formula; space group; system; theory; volume [Å^3/atom]; measured
rhombohedral Sc₂HgLi₂Te₅; R3m; -; r2SCAN+rVV10; 30; -
hexagonal MoFeN₂; P6₃/mmc; -; DFT-r2SCAN; 10; -
KNiCl3; Pnma; -; r2SCAN+U+rVV10; 22; KNiCl3 (P63cm): volume 23.80 Å³/atom (diffraction)
trigonal Fe₃LaSr₂O₉; P3̄m1; -; DFT-r2SCAN; 12; -
tetragonal MoTaN; P4/nmm; -; DFT-PBE; 12; volume 12.34 Å³/atom (diffraction)
Sc4CuSb4; P-43m; -; DFT-r2SCAN; 24; -
FeNiSb2; Pnnm; -; DFT-r2SCAN; 18; -
hexagonal GaNiMg; P6₃/mmc; spin polarisation off; DFT-r2SCAN; 14; -
orthorhombic caesium telluride; Cmcm; -; DFT-r2SCAN; 61; -
orthorhombic MgLiF₃; Pnma; -; DFT-PBEsol; 10; -
Tl2CuVCl6; P-3m1; -; r2SCAN+U+rVV10; 24; -
rhombohedral PtMnF₆; R3̄; -; DFT-r2SCAN; 13; volume 13.30 Å³/atom (diffraction)
hexagonal nickel antimonide; -; -; r2SCAN+rVV10; 17; volume 17.22 Å³/atom (diffraction)
orthorhombic Ba₃AsAt₃; Pmmm; -; DFT-r2SCAN; 49; -
monoclinic Sr₃N₂Te; P2₁/c; -; DFT-r2SCAN; 25; -
tetragonal WBeCa₂N₄; I4̄; -; r2SCAN+rVV10; 13; -
rhombohedral LiTaB₂O₆; R3̄; -; DFT-HSE06; 10; -
RhAuSn2; P-3m1; -; DFT-r2SCAN; 21; -
rhombohedral Cd₄KP₃; R3̄m; -; r2SCAN+rVV10; 24; volume 24.20 Å³/atom (200 K, diffraction)
HfIrSb; P-62m; -; rev-vdW-DF2; 19; -
monoclinic Ga₅O₆; P2₁/m; -; DFT-r2SCAN; 12; -
Hf2SbS5Br; P1; -; DFT-PBE; 35; -
SrHg2F6; P-6; -; r2SCAN+rVV10; 13; -
cubic HgAu₃Pd₄; Im3̄m; -; DFT-r2SCAN; 17; -
monoclinic AgPS₃; C2/m; -; DFT-r2SCAN; 22; volume 21.13 Å³/atom (diffraction)
orthorhombic lithium selenogallate; Pna2₁; -; DFT-PBE; 24; volume 22.98 Å³/atom (diffraction)
orthorhombic vanadium(II) fluoride; Pbcn; -; r2SCAN+U+rVV10; 12; VF2 (P42/mnm): volume 12.44 Å³/atom (diffraction)
triclinic PdAgF₆; P1̄; -; DFT-r2SCAN; 13; volume 13.19 Å³/atom (diffraction)
NaTiCl4; P21/c; -; r2SCAN+U; 24; -
Eu2BeZnSi2; Pmmn; -; DFT-r2SCAN; 21; -
monoclinic Mn₄NCl₅; C2/m; -; r2SCAN+U+rVV10; 19; -
monoclinic Mn₂FeO₆H; P2₁; -; r2SCAN+U; 9; -